Within DFT (r2SCAN), MgScCuZn (space group F-43m) is found to have a lattice constant a of 6.438 Å, a density of 4.933 g/cm³ and a mean distance to the nearest neighbour of 2.788 Å.
Within DFT (r2SCAN), Y2IrRh (space group Fm-3m, cubic) is found to have a lattice constant a of 6.830 Å, a density of 9.860 g/cm³ and a mean distance to the nearest neighbour of 2.957 Å.
Pb4Cd2Se5Te (space group P-3m1, trigonal) (+1.5% (0001) biaxial strain) was studied in hybrid DFT (HSE06), where its lattice constant a equals 4.359 Å, its lattice constant c equals 20.71 Å, its density equals 7.681 g/cm³, its mean distance to the nearest neighbour equals 3.028 Å, its shortest distance from Te to its first shell of neighbours equals 3.050 Å and its longest distance from Te to its first shell of neighbours equals 3.050 Å.
Within DFT (r2SCAN), La6Cu3Ni (space group Amm2) is found to have a lattice constant a of 5.143 Å, a lattice constant b of 5.145 Å, a lattice constant c of 20.23 Å, a density of 6.719 g/cm³, a mean distance to the nearest neighbour of 3.064 Å and a shortest distance from Ni to its first shell of neighbours of 3.021 Å.
MgGa2Ge (space group P4/mmm) was studied in DFT-PBEsol, where its lattice constant a equals 4.124 Å, its lattice constant c equals 4.234 Å, its density equals 5.450 g/cm³ and its mean distance to the nearest neighbour equals 2.916 Å.
InAl2GaAsBi3 (space group Pm, monoclinic) was studied in DFT (r2SCAN), where its lattice constant a equals 7.702 Å, its lattice constant b equals 4.430 Å, its lattice constant c equals 7.728 Å, its density equals 6.278 g/cm³, its mean distance to the nearest neighbour equals 2.639 Å and its β of the conventional cell equals 109.4 °.
ScAlSi (space group P-62m) was studied in DFT (r2SCAN), where its lattice constant a equals 6.779 Å, its lattice constant c equals 3.858 Å, its density equals 3.245 g/cm³ and its mean distance to the nearest neighbour equals 2.586 Å.
Ag3NO3Se (space group R3c, rhombohedral) was studied in hybrid DFT (HSE06), where its lattice constant a equals 8.583 Å, its lattice constant c equals 11.81 Å, its density equals 6.143 g/cm³, its mean distance to the nearest neighbour equals 1.851 Å and its mean distance from Se to its 4 nearest neighbours equals 1.675 Å. In experiments on it, a = 8.462, c = 11.372 Å (crystal structure determination).
Ga6P3SbAs2 (space group Cm) was studied in DFT (r2SCAN), where its lattice constant a equals 14.81 Å, its lattice constant b equals 3.971 Å, its lattice constant c equals 9.497 Å, its density equals 4.840 g/cm³, its mean distance to the nearest neighbour equals 2.402 Å and its β of the conventional cell equals 105.9 °.
SrAl2Ge2O8 (space group P-3, trigonal) was studied in DFT (r2SCAN), where its lattice constant a equals 5.314 Å, its lattice constant c equals 7.766 Å, its density equals 3.627 g/cm³ and its mean distance to the nearest neighbour equals 1.796 Å.
indium monotelluride (space group R-3m, rhombohedral) (-0.8% (0001) biaxial strain) was studied in r2SCAN+D3(BJ), where its lattice constant a equals 4.290 Å, its lattice constant c equals 26.90 Å, its density equals 5.634 g/cm³, its mean distance to the nearest neighbour equals 2.809 Å, its shortest distance from Te to its first shell of neighbours equals 2.842 Å and its longest distance from Te to its first shell of neighbours equals 2.842 Å. When unstrained InTe (tetragonal, I4/mcm) is measured, the density is 6.29 g/cm³.
Within DFT (r2SCAN), LaCoSi (space group P4/nmm, tetragonal) (remark: doubtful: the cells may be in different spin or electronic states, so their differences needn't come from the stated change) is found to have a lattice constant a of 4.064 Å, a lattice constant c of 7.339 Å and a mean distance to the nearest neighbour of 2.552 Å. When it is measured, a = 4.069, c = 7.18 Å (PbFCl type).
Rb2Li2ThO4 (space group C2/m, monoclinic) (+0.75% (010) biaxial strain) was studied in DFT (r2SCAN), where its lattice constant a equals 12.88 Å, its lattice constant b equals 3.616 Å, its lattice constant c equals 6.787 Å, its density equals 5.429 g/cm³, its mean distance to the nearest neighbour equals 2.228 Å and its shortest distance from O to its first shell of neighbours equals 1.945 Å.
Within DFT (r2SCAN), MgY3Ga2 (space group P4/mmm, tetragonal) is found to have a lattice constant a of 3.639 Å, a lattice constant c of 10.94 Å, a density of 4.932 g/cm³, a mean distance to the nearest neighbour of 3.113 Å and a mean distance from Ga to its 8 nearest neighbours of 3.108 Å.
Within DFT (r2SCAN), ordered Cd0.2Hg0.8Te (space group Imm2, orthorhombic) is found to have a lattice constant a of 4.656 Å, a lattice constant b of 23.24 Å, a lattice constant c of 6.557 Å, a density of 7.270 g/cm³ and a mean distance to the nearest neighbour of 2.842 Å.
Cs4AsI (space group R-3m, rhombohedral) was studied in DFT (r2SCAN), where its lattice constant a equals 6.381 Å, its lattice constant c equals 30.10 Å, its density equals 3.442 g/cm³, its mean distance to the nearest neighbour equals 3.641 Å and its mean distance from As to its 8 nearest neighbours equals 3.689 Å.
gray selenium was studied in r2SCAN+D3(BJ) (remark: doubtful: two programs disagree under rev-vdW-DF2), where its lattice constant a equals 4.316 Å. When it is measured, a = 4.36, c = 4.95 Å (298 K, crystalline).
PdPt2Sb2 (space group R-3m, rhombohedral) was studied in DFT (r2SCAN), where its lattice constant a equals 4.028 Å, its lattice constant c equals 21.28 Å, its density equals 12.33 g/cm³, its mean distance to the nearest neighbour equals 2.654 Å, its shortest distance from Pd to its first shell of neighbours equals 2.790 Å and its longest distance from Pd to its first shell of neighbours equals 2.813 Å.
Within DFT (r2SCAN), bismuth niobate (space group Cmc2_1, orthorhombic) (+1% (001) biaxial strain) is found to have a lattice constant a of 3.954 Å, a lattice constant b of 15.25 Å, a lattice constant c of 5.603 Å, a density of 7.191 g/cm³, a mean distance to the nearest neighbour of 2.018 Å and a shortest distance from Bi to its first shell of neighbours of 2.256 Å. Experimentally, unstrained BiNbO4 (phase not stated) has a density of 7.297 g/cm³ (from XRD lattice parameters).
Ga2SSe2 (space group Cm) was studied in DFT (r2SCAN), where its lattice constant a equals 12.72 Å, its lattice constant b equals 3.780 Å, its lattice constant c equals 5.533 Å, its density equals 4.537 g/cm³, its mean distance to the nearest neighbour equals 2.348 Å and its β of the conventional cell equals 115.0 °.
Zr2TiC3 (space group I4/mmm, tetragonal) was studied in DFT (r2SCAN), where its lattice constant a equals 3.262 Å, its lattice constant c equals 13.75 Å, its density equals 6.045 g/cm³ and its mean distance to the nearest neighbour equals 2.230 Å.
Within DFT (r2SCAN), Li2MgIn (space group Fm-3m) is found to have a lattice constant a of 6.674 Å, a density of 3.418 g/cm³ and a mean distance to the nearest neighbour of 2.890 Å.
Within DFT (r2SCAN), AlBAs2 (space group R3m, rhombohedral) is found to have a lattice constant a of 3.695 Å, a lattice constant c of 36.96 Å, a density of 4.277 g/cm³, a mean distance to the nearest neighbour of 2.197 Å, a shortest distance from Al to its first shell of neighbours of 2.351 Å and a longest distance from Al to its first shell of neighbours of 2.464 Å.
Cs2KAt3 (space group P-3m1) was studied in hybrid DFT (HSE06), where its lattice constant a equals 5.477 Å, its lattice constant c equals 13.53 Å, its density equals 4.418 g/cm³, its mean distance to the nearest neighbour equals 3.847 Å and its mean distance from K to its 6 nearest neighbours equals 3.729 Å.